When Ba2Ni2Cu (P-3m1) is calculated with r²SCAN, the compression modulus is 29 GPa.

When the (100) surface of LaLuSc2O6 (Pmc21) is calculated with r²SCAN, the surface energy is 1.3 J/m^2.

When SrFe4O7 (P312) is calculated with r²SCAN, the net magnetization is 0.0 Bohr magnetons per atom.

We ran G0W0 from r²SCAN (with r²SCAN's spin-orbit coupling added) on HfAs2O7 (P21/c) and found that its calculated smallest direct gap from G0W0 with spin-orbit coupling is 7.48 eV and its calculated direct QP gap minus fundamental QP gap (G_0W_0, SOC included) is 0.00 eV.

We ran r²SCAN on Ca5Ni2In (I4/mcm) and found that its mass density is 3.29 g cm⁻³, its E_hull (compound itself excluded from the hull) is 35 meV per atom, its E_coh per atom is 2.98 eV atom⁻¹ and its total DOS at the Fermi energy is 0.32 per eV per atom.

When MgAl2SiP4 (Pc) is calculated with r²SCAN, the compression modulus is 84 GPa.

We ran AMSET without the carriers' screening of phonons (r²SCAN's bands fitted to HSE06's, with spin-orbit coupling) on 2H-BaNiO3 (temperature: 900, bands: hse06, carriers: electrons, doping: 19) and found that its Seebeck coefficient calculated with AMSET at 900 K and an electron concentration of 10¹⁹ cm⁻³ is -643 μV K⁻¹, its peak n-type thermoelectric power factor S²σ at 900 K from AMSET is 2.7 μW/(cm K²), its peak n-type thermoelectric power factor S²σ at 900 K along the most favorable axis, from AMSET is 5.1 μW/(cm K²), its thermoelectric power factor (PF) anisotropy ratio, best/worst axis, with electron doping optimised for the best axis (AMSET, T = 900 K) is 3.5 and its zT_max (n-type, 900 K, assumed κ_lat) is 0.23.

We ran r²SCAN on the (11-20) facet of Co2AlSi2 (P-3m1) (nonmagnetic calculation) and found that its vacuum work function is 5.0 eV.

We ran r²SCAN on MnFeNi2B4 (Pm) and found that its largest atom-resolved magnetic moment is 2.13 μ_B, its magnetisation μ0M is 0.00 T, its magnitude of the spin polarization at the Fermi level is 0.00 % and its energy by which FM order is favored over the best competing order is -10 meV per magnetic atom.

When BeSiTe2 (R3m) is calculated with r²SCAN+rVV10, the mass density is 4.68 g cm⁻³, the E_hull (compound itself excluded from the hull) is 189 meV per atom, the E_coh per atom is 3.51 eV atom⁻¹ and the total DOS at the Fermi energy is 0.07 per eV per atom.

We ran phonons alone in r²SCAN, at 300 K on Li2NiSi (P42/mmc) (spin-orbit: if heavy) and found that its phonon-limited electrical resistivity at 300 K is 12.16 uOhm cm and its electron MFP at 300 K (r²SCAN, incl. SOC correction if any) is 16.5 nm.

When TaVO4 (I41md) is calculated with r²SCAN+U, with HSE06's ε∞, the wavenumber of the highest vibrational mode at the Brillouin zone center with TO–LO splitting is 853 cm⁻¹ and the maximum principal refractive index n_max is 2.28.

When K2Si2O5 (R-3) (temperature: 300) is calculated with Boltzmann equation in PET-MAD, on a structure that the potential relaxed and DFT didn't, the average fractional linewidth Γ/ω at T = 300 K from the phonon BTE with an ML potential is 10.15 %.

When SiTeSe (P21/c) is calculated with optB86b-vdW, the calculated energy gap is 1.4 eV.

We ran r²SCAN on TmHS (P-6m2) and found that its average volume per atom is 14 Å3/atom.

When Na5SrNbP4 (Cmc21) (temperature: 900, bands: hse06, carriers: holes, doping: 19) is calculated with AMSET without the carriers' screening of phonons (r²SCAN's bands fitted to HSE06's, with spin-orbit coupling), the AMSET-calculated hole mobility μh at 900 K is 0.0 cm2/V·s, the AMSET hole mobility along the second-best axis at 900 K is 0.0 cm2/V·s, the relative contribution of polar optical phonons to hole scattering in the pure crystal at 900 K is 90 %, the polar optical phonon scattering rate of holes in the pure crystal at 900 K is 799.7 per ps, the hole mobility at p = 10¹⁹ cm⁻³ and 900 K (AMSET) is 0.0 cm2/V·s and the AMSET electrical conductivity at 900 K for a hole concentration of 10¹⁹ cm⁻³ is 0.00 S/cm.

We ran r²SCAN on Li2TlAl (F-43m) and found that its bandwidth of hyperbolic dispersion is 0.00 eV, its CIELAB chroma is 5, its lightness L* is 82, its red–green coordinate a* is 0.00, its b* component in CIE L*a*b* color space is -5 and its lowest plasma energy ħω_p over all polarisations is 2.97 eV.

We ran r²SCAN on the (11-22) facet of PtS (P6222) and found that its surface energy is 0.7 J/m^2.

When Cs3NiO2(O2) (P-1) is calculated with r²SCAN+U, the ΔEf is -1.2 eV atom⁻¹.

In experiments on MgGeN2 (Pna21), the density is 4.41 g/cm³ (X-ray density, X-ray powder diffraction). In experiments on MgGeN2 (Pna21), the band gap is 4.28 eV (film, optical transmittance). When orthorhombic MgGeN2 (Pna21) is calculated with HSE06, the calculated minimum direct band gap is 4.18 eV, the calculated Eg (with SOC) is 4.17 eV, the mass density is 4.43 g cm⁻³ and the E_hull (compound itself excluded from the hull) is -249 meV per atom.

When NF3 (P63mc) is calculated with r²SCAN+rVV10, the net magnetization is 0.0 Bohr magnetons per atom.

We ran r²SCAN on LiScMg2B8 (P6/mmm) and found that its ΔEf is -0.3 eV atom⁻¹.

We ran r²SCAN on the (100) surface of CuZn2Au3Si2Te8 (P2) and found that its surface energy is 0.1 J/m^2.

We ran r²SCAN+U on W3Si2O12 (Pbcn) and found that its mass density is 5.23 g cm⁻³ and its E_hull (compound itself excluded from the hull) is 79 meV per atom.

We ran r²SCAN+rVV10 on the (101) facet of NaGaGeSe4 (I-4) (remark: perhaps lowered by a distortion) and found that its surface energy is 0.6 J/m^2.

As measured, NaMnF3 (Pnma) has a refractive index of 1.425 (distorted perovskite, at 589 nm). When NaMnF3 (Pnma) is calculated with HSE06, on the structure from r²SCAN+U, of the electrons alone, at long wavelengths, the optical anisotropy Δn is 0.002 and the index of refraction is 1.453.

We ran BSE on r²SCAN on SiPF7 (P1) and found that its phosphorus K-edge XANES linear dichroic signal is 1.85 Mb and its BSE depth of the lowest-energy P K-edge XAS peak below the CBM is 6.9 eV.

When CsNdCuTe3 (Cmcm) (wavelength: 1550, thickness: 10) is calculated with r²SCAN, the b* component in CIE L*a*b* color space is -12, the CIELAB chroma is 12, the solar absorptance of a flat surface is 73 %, the daylight transmittance at a film thickness of 10 nm is 78 %, the bandwidth of hyperbolic dispersion is 0.57 eV and the polarization-dependent reflectance difference (1550 nm) is 62 points.

When Eu2Cu9In8 (R-3m) is calculated with r²SCAN, the net magnetization is 0.0 Bohr magnetons per atom.

When MgAl2SiF12 (R-3) is calculated with r²SCAN, the mass density is 3.21 g cm⁻³, the E_hull (compound itself excluded from the hull) is 92 meV per atom and the E_coh per atom is 5.16 eV atom⁻¹.

We ran r²SCAN on LiFe3AlSi3N8 (P-4) (remark: the magnetic order is undecided) and found that its largest atom-resolved magnetic moment is 3.27 μ_B, its magnetisation μ0M is 0.28 T, its magnitude of the spin polarization at the Fermi level is 100 % and its energy by which FM order is favored over the best competing order is -396 meV per magnetic atom.

When the (20-1) surface of V3W6Mo2 (C2/m) is calculated with r²SCAN, the vacuum work function is 4.1 eV.